Calculated properties

| compound | space group | case | experimental value | functional | remark | result |
|---|---|---|---|---|---|---|
| MnCs₂Cl₆ | No. 225 | - | - | HSE03 | - | computed band gap 2.0 eV |
| ZnMgO₂ | No. 156 | - | - | DFT (PBEsol) | - | energy relative to the Pmm2 structure 4.80 meV/atom |
| GaIn₂N₃ | No. 156 | under biaxial strain of -4.5% in the (0001) plane | - | r2SCAN meta-GGA | - | computed smallest direct gap 0.149 eV |
| CuSbS₂ | No. 166 | - | - | PET-OMat-S (machine-learned potential) | - | lowest optical phonon at the zone centre (negative if imaginary) -51.62 cm⁻¹ |
| gamma′-Fe₄C | No. 221 | uniaxially strained by +3% along [111], zero transverse strain | - | RPBE | - | density of states within about 0.2 eV of the Fermi level 1.168 states/eV per atom; spin polarisation near the Fermi level -52.64 %; largest spin moment on one atom 3.060 μB |
| Al₂AsSb | No. 160 | under biaxial strain of +0.75% in the (0001) plane | - | PW91 | - | computed band gap 0.3 eV |
| PdPtV₆ | No. 123 | - | - | MACE-MPA-0 (machine-learned potential) | - | shear modulus (Hill average) 59.42 GPa; Young's modulus (Hill average) 162.2 GPa; elastic constant C11 288.4 GPa; elastic constant C12 131.0 GPa; elastic constant C13 182.4 GPa; elastic constant C33 237.5 GPa |
| MoWLa₂N₆ | No. 25 | - | - | DFT (PBE) | - | density of states within about 0.2 eV of the Fermi level 0.084 states/eV per atom |
| NbTaS₂F₄ | No. 123 | - | - | DFT (PBEsol) | - | computed band gap 0.0 eV |
| AlGaIn₂O₆ | No. 187 | - | - | PBEsol+D3(BJ) | - | mean electron effective mass 0.23 m_e |
| FePt | R-3m | - | - | PET-OMat-S (machine-learned potential) | - | energy relative to the CsCl type structure -75.44 meV/atom |
| Al₃Ga₅Se₈ | No. 156 | under biaxial strain of -2% in the (0001) plane | - | r2SCAN+D3(BJ) | - | computed band gap 1.5 eV |
| Si₅CGe₄ | No. 160 | uniaxial strain ∥ [0001]: +2% | - | rVV10 | - | density of states within about 0.2 eV of the Fermi level 0.068 states/eV per atom |
| GaCuSe₂ | No. 156 | - | GaCuSe2 (chalcopyrite, I-42d): density = 5.56 g/cm³ | DFT (PBEsol) | - | density 5.547 g/cm³; mean distance to the nearest neighbour 2.372 Å; lattice constant a 3.950 Å; lattice constant c 6.452 Å; mean distance from the Se site to its 4 nearest neighbours 2.428 Å |
| Cd2Bi | P6/mmm | - | - | DFT-LDA | doubtful | density of states within about 0.2 eV of the Fermi level 0.543 states/eV per atom |
| Zn2SSe | R-3m | - | - | PET-OMat-S (machine-learned potential) | - | volume 18 Å³/atom |
| LaH₂F | No. 191 | uniaxial strain ∥ [112̄0]: +0.8% | - | r2SCAN meta-GGA | - | computed smallest direct gap 2.803 eV |
| hexagonal close-packed Cd | - | - | band gap = 0 eV (a metal, no gap) | PW91 | - | computed band gap 0.0 eV |
| SnHfZn₂O₆ | No. 146 | uniaxial strain ∥ [112̄0]: +0.5% | - | HSE06@PBE | - | computed smallest direct gap 4.545 eV |
| Ca₃CTe | No. 221 | uniaxial strain ∥ [001]: -1.5% | - | RPBE | - | energy relative to the unstrained cell 1.714 meV/atom; uniaxial stress, positive in tension -1.410 GPa |
| Rb2NiBi2 | Cmcm | - | - | DFT (PBE) | - | volume 37 Å³/atom |
| AgScOS | No. 119 | - | - | HSE06 hybrid DFT | - | computed smallest direct gap 1.992 eV |
| NbTiSr₂O₆ | No. 123 | - | - | DFT (PBEsol) | - | volume 12 Å³/atom |
| TiTa₂ZrSi₄ | No. 47 | pressurized to 4.5 GPa | - | PET-OMat-S (machine-learned potential) | - | volume 16 Å³/atom |